DFT results

| Compound | Symmetry | Case | Method | Remark | Result | experimental value |
|---|---|---|---|---|---|---|
| monoclinic Cu$_5$Ni$_2$Rh | C2/m, No. 12 | - | AM05 | - | calculated E$_{gap}$ 0.00 eV | - |
| Ca2IrZnC | P4/mmm | at 15 GPa | HSE06 | - | density of states within about 0.2 eV of the Fermi energy 0.336 states/eV per atom | - |
| rhombohedral AgLuS$_2$ | R$\bar{3}$m, No. 166 | - | LDA | doubtful | harmonic average of the effective mass of holes over crystal directions 0.334 m_0 | - |
| C3H8ClNO4 | P21/c | - | SevenNet-l3i5+D3(BJ) (machine-learned potential) | - | mean atomic volume 8.9 A^3/atom | volume 9.71 Å³/atom (293 K, diffraction) |
| orthorhombic Cd$_5$FeZr$_6$ | Immm, No. 71 | at 2 GPa | r2SCAN | - | a 4.834 angstrom; lattice constant b 7.027 angstrom; length of lattice vector c 14.31 angstrom; theoretical density 7.962 g cm⁻³; mean nearest-neighbour distance 2.835 angstrom; minimum distance from Zr to its nearest neighbors 2.671 angstrom | - |
| triclinic La$_4$Pd$_3$Rh | P$\bar{1}$, No. 2 | -2% biaxial strain in the (001) plane | HSE06 | - | mean atomic volume 24.8 A^3/atom | - |
| tetragonal Cu$_4$Ti$_3$ | I4/mmm, No. 139 | +2.4% biaxial strain in the (001) plane | LAK | - | density of states within about 0.2 eV of the Fermi energy 0.356 states/eV per atom; near-E$_F$ spin polarization -9.81 %; maximum local spin moment 0.368 Bohr magnetons | unstrained Cu4Ti3 (I4/mmm): ordered moment 0.17 μB (single crystal, for Ti, 5 K, single-crystal neutron diffraction) |
| monoclinic Al$_3$AsP$_2$ | C2/m, No. 12 | C2/m order | PBEsol | - | formation energy per atom -0.32 eV atom⁻¹ | - |